Calculations on Sc₄PS₃ (space group Pm3̄m, no. 221) with r²SCAN yield an aggregate compressional wave velocity VP of 7.367 km/s, a transverse acoustic velocity vT in polycrystalline form of 4.271 km/s and a Debye temperature from elastic constants of 538.3 K.
With r²SCAN, we obtain for magnesium molybdate (space group I4₁/amd, no. 141) a mass per unit volume of 4.076 g/cc, an average nearest-neighbor distance ⟨dNN⟩ of 1.811 Å, an a-axis lattice constant of 6.725 Å, a c-axis length of 6.639 Å and an average distance from the Mg site to its 8 nearest neighbors of 2.353 Å.
Calculations on Bi₂S₂Te (space group C2/m, no. 12) (+1.5% strain applied along the [100] axis) with HSE06+D3(BJ) yield a softest optical mode frequency at q = 0 (negative if unstable) of 47.67 cm⁻¹.
With HSE06, we obtain for ordered Ge₀.₃Si₀.₇ (space group I4̄m2, no. 119) a computed direct gap Eg,dir of 0.935 eV and a harmonic average of the effective mass of holes over crystal directions of 0.194 m_0.
With HSE06, we obtain for CsRbLi4Bi2 (space group Pmm2) a mass per unit volume of 4.246 g/cc, an average nearest-neighbor distance ⟨dNN⟩ of 3.052 Å, an a-axis lattice constant of 4.887 Å, a cell parameter along the b axis of 7.563 Å, a c-axis length of 7.027 Å and a mean separation ⟨d⟩ between bismuth and its 6 closest neighbors of 2.867 Å.
With PET-OMat-S (machine-learned potential), we obtain for Pt₂Rh₃Au₄ (space group Fmm2, no. 42) a transverse acoustic velocity vT in polycrystalline form of 1.674 km/s and a Debye temperature from elastic constants of 222.8 K.
Calculations on copper germanium telluride (space group Imm2, no. 44) (biaxial ε∥ = +2%, (010) plane) with PBEsol yield a softest optical mode frequency at q = 0 (negative if unstable) of 48.49 cm⁻¹.
With PBEsol, we obtain for SnGeSi₄ (space group I4̄m2, no. 119) a softest optical mode frequency at q = 0 (negative if unstable) of 75.76 cm⁻¹, an orientation-averaged phonon thermal conductivity at room temperature of 34.26 W/mK, a κL (⊥ c, 300 K) of 39.24 W/mK and an average κL at room temperature (isotopically pure) of 38.32 W/mK.
With r²SCAN, we obtain for D022 niobium trialuminide a formation energy per atom of -0.49 eV per atom.
With HSE06, we obtain for ordered Sc₀.₄Ga₀.₂Al₀.₄N (space group R3m, no. 160) (fixed Sc₂InAl₂N₅ cell) a computed direct gap Eg,dir of 2.734 eV.
Calculations on Y₂TiNbSi₂ (space group P4̄m2, no. 115) with r²SCAN yield a mass per unit volume of 5.013 g/cc, an average nearest-neighbor distance ⟨dNN⟩ of 2.794 Å, an a-axis lattice constant of 4.004 Å, a c-axis length of 7.742 Å and an average distance from the Ti site to its 8 nearest neighbors of 2.771 Å.
Calculations on NbRhPtZn (space group F222) with PBEsol+DMFT yield a largest local d moment surviving at long times in the paramagnet of 0.137 Bohr magnetons, a largest equal-time local magnetic moment of any d shell of 1.718 Bohr magnetons and a QP mass enhancement of 1.123.
With PET-OMat-S (machine-learned potential), we obtain for TaTiC (space group Cm, no. 8) a Hill shear modulus of 103.0 GPa, a Young's modulus (Voigt–Reuss–Hill average) of 265.8 GPa, a νH of 0.291, an aggregate compressional wave velocity VP of 5.947 km/s, a transverse acoustic velocity vT in polycrystalline form of 3.231 km/s and a Debye temperature from elastic constants of 450.6 K.
With PBEsol, we obtain for 2H-silver a ρ(300 K) of 2.0 micro-ohm cm. Measurements on Ag (Fm-3m) find a resistivity of 1.62 μΩ cm (bulk).
Calculations on In₃Ga₄NAs₆ (space group Cm, no. 8) with r²SCAN yield a formation energy per atom of -0.34 eV per atom.
With PBEsol, we obtain for Ca₄RuIr₃Ga₂Si₂ (space group Fmm2, no. 42) a formation energy per atom of -0.67 eV per atom.
With MS1, we obtain for CsPbInCl₆ (space group P312, no. 149) (remark: doubtful) a harmonic average of the effective mass of holes over crystal directions of 9.048 m_0.
With PBEsol, we obtain for NaBa₂AgBr₆ (space group R3, no. 146) (P = 2 GPa) (remark: without LO-TO splitting) a maximum zone-center phonon frequency (no LO-TO splitting) of 222 cm⁻¹.
With r²SCAN, we obtain for ordered Sr₂Si₀.₅Ge₀.₅O₄ (space group F222, no. 22) a formation energy per atom of -2.98 eV per atom.
Calculations on ordered HgS₀.₄Se₀.₂Te₀.₄ (space group I4̄m2, no. 119) with r²SCAN (remark: without LO-TO splitting) yield a maximum zone-center phonon frequency (no LO-TO splitting) of 228 cm⁻¹.
With r²SCAN, we obtain for ordered In₀.₂₅Al₀.₇₅P₀.₂₅Sb₀.₇₅ (space group R3m, no. 160) a mean atomic volume of 28.3 Å3/atom.
Calculations on bismuth monoselenide (space group Fm3̄m, no. 225) with LDA yield a mean atomic volume of 27.1 Å3/atom. Experiment gives it a volume of 26.87 Å³/atom (diffraction).
With LDA+SOC, we obtain for ordered Mg₀.₇₅Zn₀.₂₅S₀.₇₅Se₀.₂₅ (space group P3m1, no. 156) (remark: doubtful: it includes the strain energy of another functional's geometry) a formation energy per atom of -1.26 eV per atom.
Calculations on V₃Mo₃Pd₂ (space group R32, no. 155) with PET-OMat-S (machine-learned potential) yield a Hill shear modulus of 52.57 GPa, a Young's modulus (Voigt–Reuss–Hill average) of 145.7 GPa, a C11 of 279.0 GPa, a C12 of 184.2 GPa, a C13 of 178.1 GPa and a C33 of 270.0 GPa.
With SevenNet-l3i5 (machine-learned potential), we obtain for ordered WNbTe₂.₅Se₁.₅ (space group Pm, no. 6) (remark: doubtful: it includes the strain energy of another functional's geometry) a formation energy per atom of -0.42 eV per atom.
With Stillinger-Weber (force field), we obtain for Cd2Hg3S5 (space group R3m) (remark: without LO-TO splitting) a maximum zone-center phonon frequency (no LO-TO splitting) of 369 cm⁻¹.
With HSE06+D3(BJ), we obtain for TeSe₂ (space group C2/m, no. 12) (+1% strain applied along the [001] axis) (remark: doubtful: it relaxed to a cell whose proportions differ from the given one's by over 8%) a computed direct gap Eg,dir of 0.777 eV, a strain energy Es of 0.419 meV per atom and a uniaxial tensile stress (negative in compression) of 0.561 GPa.
Calculations on SnClBr3 (space group Cc) (on the lattice of PtClBr3) with PBEsol yield a computed band gap of 1.24 eV.
With MACE-MPA-0 (machine-learned potential), we obtain for NaCaLaBr₆ (space group P3, no. 143) a Hill shear modulus of 11.94 GPa, a Young's modulus (Voigt–Reuss–Hill average) of 31.76 GPa, a C11 of 43.65 GPa, a C12 of 21.04 GPa, a C13 of 27.40 GPa and a C33 of 41.12 GPa.
With HSE06+D3(BJ), we obtain for 3R-tantalum disulfide (-3% strain applied along the [0001] axis) a computed band gap of 0.00 eV.
With PET-OMAD-S+D3(BJ) (machine-learned potential), we obtain for Sb₂S₂Te (space group R3̄m, no. 166) ((0001) plane strained biaxially by +1.5%, remaining dimensions unchanged) a strain energy Es of 3.680 meV per atom and a mean biaxial stress (tension positive) of 1.521 GPa.
Calculations on BaAgCuAs₂ (space group I4̄m2, no. 119) (fixed BaMgCuAs₂ cell) with r²SCAN yield a ρ × λ parallel to the c axis of 21.14 10⁻¹⁶ Ω m².